Computed values

BiSbN₂F₂, free-standing 2D crystal, same cell size and shape as BiAsN₂F₂; HSE06+D3(BJ); CBM depth below vacuum 4.13 eV
AlYN₂ (No. 5); HSE06@PBE; calculated minimum vertical band gap 3.320 eV
ZrAl₂MgO₆ (No. 51), Pmma atomic arrangement with 33% mixed pairs; GGA-PBEsol; atomic volume 9.5 Å³ per atom
GaScN2 (P3m1); GGA-PBE; minimum optical phonon frequency ω_min at the Γ point (imaginary modes negative) 143.6 cm^-1
Mo₂WTa₂ (No. 107), under biaxial strain of +1.5% in the (001) plane; GGA-PBEsol; atomic volume 16.5 Å³ per atom
Mo4S3Te5 (Pm), -1.5% biaxial strain in the (001) plane; PBE+D3(BJ); average DOS within approximately ±0.4 eV of the Fermi level 0.386 states/eV per atom; strain energy per atom 5.125 meV atom⁻¹; half-trace of the in-plane stress tensor (compression negative) -2.479 GPa
Sc3AlN4 (I4/mmm), +1% biaxial strain in the (001) plane; GGA-PBEsol; strain energy per atom 2.676 meV atom⁻¹; half-trace of the in-plane stress tensor (compression negative) 4.165 GPa
GaZn₅ (No. 187), uniaxially strained by -4.5% along [11̄00], zero transverse strain; GGA-PBEsol (remark: doubtful); strain energy per atom 15.69 meV atom⁻¹
LaTiBiO6 (P312); GGA-PBE (remark: doubtful); hole effective mass (harmonic mean over directions) 4.356 m₀
ZrHfCSe (No. 160), under biaxial strain of -2.4% in the (0001) plane; WC (remark: doubtful); average vF 5.316 10⁵ m/s
SrTiO₃ (strontium titanate) (No. 160), same cell size and shape as BaTiO₃; GW (G0W0 from PBE); calculated minimum vertical band gap 4.826 eV; vs observed: unstrained SrTiO3 (cubic perovskite, Pm-3m): smallest direct gap = 3.77 eV (single crystal, 300 K, spectroscopic ellipsometry)
AgNbO₃ (silver niobate) (No. 227); GGA-PBE; ΔHf -1.80 eV per atom
SnHfS₄ (No. 164), under biaxial strain of -0.8% in the (0001) plane; GW (G0W0 from PBE); calculated Eg 1.82 eV
Sn₃Y (No. 221); LDA; compression modulus 70 GPa
Pb2ZrSiO6 (Amm2); MACE-MPA-0 (machine-learned potential); atomic volume 14.1 Å³ per atom
BiSbSeTe₂, free-standing 2D crystal, isotropic in-plane strain of +2%; RPBE (remark: doubtful); CBM depth below vacuum 4.74 eV